tetragonal MnFeHfGe2 (I-4m2) by DFT-PBEsol -> cell volume per atom 14.6 Å³ per atom
Cu2CdO4 (I41/a), +3% biaxial strain in the (001) plane by DFT-PBEsol -> cell volume per atom 11.0 Å³ per atom
monoclinic Co2NiCu (P21/m), +3% uniaxial strain along [100] by DFT-r2SCAN -> cell volume per atom 11.0 Å³ per atom
triclinic Pt7Ni4 (P-1) by DFT-PBEsol -> cell volume per atom 13.5 Å³ per atom
CoNiCuAl2 (P3m1), at 6 GPa by PET-OMat-S (machine-learned potential) -> cell volume per atom 12.8 Å³ per atom
trigonal SrCa2CuSi2O8 (P-3m1) by revTPSS -> cell volume per atom 12.1 Å³ per atom
cubic ScB12, at 3 GPa by WC -> cell volume per atom 7.6 Å³ per atom; vs experiment: ScB12 (Fm-3m) at ambient pressure: volume 7.80 Å³/atom (diffraction)
orthorhombic Ag3AlF8 (C222), +1% uniaxial strain along [100] by PET-MAD-S 1.6 (machine-learned potential) -> cell volume per atom 15.3 Å³ per atom
orthorhombic Ag2S3 (Immm) by DFT (LDA) -> cell volume per atom 18.3 Å³ per atom
monoclinic InB3N4 (Cm) by GFN1-xTB (tight binding) (remark: doubtful: it relaxed to a cell whose proportions differ from the given one's by over 8%) -> cell volume per atom 12.0 Å³ per atom
RuCo2Ni (Cm), at 4 GPa by MACE-MPA-0 (machine-learned potential) -> cell volume per atom 11.6 Å³ per atom
monoclinic C14H10N2 (P21/c) by PBEsol+D3 -> cell volume per atom 8.6 Å³ per atom; vs experiment: volume 9.51 Å³/atom (296 K, diffraction)
tetragonal Li2CN2 (I4/mmm), -1% biaxial strain in the (001) plane by optB88-vdW -> cell volume per atom 11.7 Å³ per atom; vs experiment: unstrained Li2CN2 (I4/mmm): volume 11.78 Å³/atom (diffraction)
trigonal RuI3 (P-31m) by rVV10 -> cell volume per atom 32.9 Å³ per atom
orthorhombic Mo2RhCu5 (Amm2) by DFT-r2SCAN -> cell volume per atom 12.9 Å³ per atom
tetragonal Pd7Al (I4/mmm) by DFT-r2SCAN -> cell volume per atom 14.7 Å³ per atom
orthorhombic La4RuNi3 (Pmm2) by DFT-PBEsol -> cell volume per atom 21.7 Å³ per atom
Rb3SbBr6 (Fm-3m) by PET-OMat-S (machine-learned potential) -> cell volume per atom 44.7 Å³ per atom
rhombohedral KRhSe2 (R-3m), -2% uniaxial strain along [0001] by PET-OMAD-S (machine-learned potential) -> cell volume per atom 21.9 Å³ per atom
orthorhombic YBO2Se (Cmc21), -1.2% uniaxial strain along [010] by SG4 -> cell volume per atom 19.0 Å³ per atom
rhombohedral Ti7Ni6 (R-3m), +0.75% biaxial strain in the (0001) plane by MEAM (force field) -> cell volume per atom 13.8 Å³ per atom
h-ZrRuP (P-62m), +0.5% biaxial strain in the (11-20) plane by DFT-PBEsol -> cell volume per atom 15.0 Å³ per atom
triclinic C30H16N9 (P-1) by rVV10 -> cell volume per atom 11.1 Å³ per atom; vs experiment: volume 11.43 Å³/atom (100 K, diffraction)
Ba2RuPbS6 (P4/mmm) by DFT-PBEsol -> cell volume per atom 24.4 Å³ per atom
tetragonal Sc2FeAlC (P4/mmm), at 12 GPa by DFT-PBEsol -> cell volume per atom 13.6 Å³ per atom
scheelite-type ZrSiO4, at 4 GPa by DFT-PBEsol -> cell volume per atom 9.6 Å³ per atom; vs experiment: ZrSiO4 (I41/a) at ambient pressure: volume 9.81 Å³/atom (diffraction)
monoclinic W3Se4STe (Cm) by DFT (LDA) -> cell volume per atom 20.2 Å³ per atom
hafnon (HfSiO4), -1.5% uniaxial strain along [110] by DFT-PBEsol -> cell volume per atom 10.6 Å³ per atom; vs experiment: unstrained HfSiO4 (I41/amd): volume 10.73 Å³/atom (diffraction)
rhombohedral GaAl2B2Sb5 (R3m) by r²SCAN-L -> cell volume per atom 24.7 Å³ per atom
monoclinic Cd3Zn2Se3TeS (Cm) by DFT-PBEsol -> cell volume per atom 26.0 Å³ per atom
monoclinic Ag3Cl5 (C2/m), +2% uniaxial strain along [010] by PET-OMat-S (machine-learned potential) -> cell volume per atom 27.4 Å³ per atom
tetragonal La2Y4Li5Cu (I4/mmm) by SevenNet-l3i5 (machine-learned potential) -> cell volume per atom 26.1 Å³ per atom